Calculated properties

r²SCAN predicts that a neutral H interstitial in SnGe5 (P3m1) (24-atom cell) (remark: doubtful) has a N(E) within ~0.4 eV of E_F of 0.138 states/eV per atom.

AM05 gives a neutral Sc-on-In antisite (site 1 of 3) in ScInN2 (Pmm2) (24-atom cell, from the pure elements) (remark: doubtful: it includes the strain energy of another functional's geometry) a defect formation enthalpy ΔH_f of -4.51 eV.

r2SCAN+D3(BJ) predicts that Sn5ZnO6 (Pm) has a unit cell dimension a of 6.059 Å, a cell length b of 3.842 Å, a c lattice constant of 8.929 Å, a mass per unit volume of 6.060 g cm⁻³, an average nearest-neighbor distance of 2.131 Å and a lattice parameter β (conventional cell) of 95.64 °.

GGA-PBE gives Cd substituting for Bi (site 2 of 2) in MgBi2TiS6 (R3) (1 in 6) (remark: doubtful: it includes the strain energy of another functional's geometry) a ΔE_sub of 0.51 eV.

GGA-PBEsol gives the Ge_{Sb} defect in pyrite-type palladium diantimonide (with 12.5% germanium) a unit cell dimension a of 6.412 Å, a ⟨d_NN⟩ (dopant site, 4-fold coordination) of 2.611 Å and a lattice volume change on a per-atom basis of -2.322 %.

GGA-PBE gives In2AlP2As (P3m1) a ΔE_f of -0.32 eV atom⁻¹.

optB86b-vdW gives the Ru2GeSi(001) surface (P21) (4.8 Å slab) (remark: doubtful: it includes the strain energy of another functional's geometry) a γ_surf of 2.29 J/m^2.

r²SCAN gives a neutral Pt vacancy in MnFePtNi (P4mm) (32-atom cell) a N(E) within ~0.4 eV of E_F of 0.589 states/eV per atom, a spin polarisation in the vicinity of the Fermi level of -46.60 %, a net μ_spin per cell of 63.28 μ_B and a maximum site-projected spin moment of 3.719 μ_B.

r²SCAN predicts that the zinc-blende silicon carbide(110) surface (H-passivated thin film, t = 9.2 Å) has an EA of 2.90 eV.

GGA-PBEsol gives icosahedral boron arsenide (B6As) a computed widest band gap in the vicinity of the Fermi level of 2.627 eV and a computed HOMO-LUMO energy gap ΔE_HL of 2.627 eV. Experimentally, it has a band gap of 3.47 eV (0 K, photoluminescence at 8-294 K).

PET-MAD-S 1.6 (machine-learned potential) predicts that TiSi2-type titanium digermanide has an average volume per atom of 15.9 Å^3/atom. As measured, it has a volume of 15.97 Å³/atom (diffraction).

GGA-PBE gives the v_{Si}^× defect (site 3 of 4) in GeSi4C4Sn (P3m1) (supercell size: 30 atoms, reference: pure elements) a defect formation enthalpy ΔH_f of 5.60 eV.

GGA-PBE gives HfZrVRe3 (P63mc) a mass per unit volume of 14.17 g cm⁻³, an average nearest-neighbor distance of 2.758 Å, a unit cell dimension a of 5.300 Å, a c lattice constant of 8.474 Å, an average distance from Hf to its 16 nearest neighbors of 3.118 Å and an average distance from Zr to its 16 nearest neighbors of 3.118 Å.

GGA-PBE gives Ta3NbV2N6 (P-6) an energy relative to the composition-weighted average of TaNbN2 and TaVN2 in their P-6 forms of 1.081 meV/atom.

r²SCAN predicts that the (010) surface of In3GaP4 (Cm) (10.2 Å film) has an ionization potential of 5.52 eV.

HSE06@PBE predicts that CaHfO2F2 (R3m) has a computed bandgap of 6.39 eV.

GGA-PBE predicts that the WGeSi(100) surface (Cmmm) (4.7 Å slab) has a γ_surf of 1.78 J/m^2.

GGA-PBE predicts that the LiAg2(0001) surface (P-3m1) (6.9 Å slab) has a WF of 4.19 eV.

DFT-LDA predicts that the Pd_{Ag} defect in Li3Ag (P63/mmc) (with 16.7% palladium) has a N(E) within ~0.4 eV of E_F of 0.346 states/eV per atom.

PBE+D3 predicts that the v_{F}^× defect in H4PF (P63mc) (supercell size: 36 atoms) has a computed widest band gap in the vicinity of the Fermi level of 2.646 eV and a computed HOMO-LUMO energy gap ΔE_HL of 1.198 eV.

PET-OMat-S (machine-learned potential) predicts that the (010) surface of PdNiSi2 (Pmc21) (11.9 Å film) has a γ_surf of 1.52 J/m^2.

GGA-PBEsol predicts that the (11-20) surface of Al3NPAs (P3m1) (3.7 Å film) has a γ_surf of 0.35 J/m^2.

PBE+D3(BJ) gives the Sc_{Mo} defect (site 2 of 2) in NbWMo2S8 (P3m1) (1 out of 6) a ΔE_sub of 0.09 eV.

r2SCAN+rVV10 gives the epsilon-Cu3Sn(100) surface (Pmmn) (8.5 Å slab) a N(E) within ~0.2 eV of E_F of 0.300 states/eV per atom.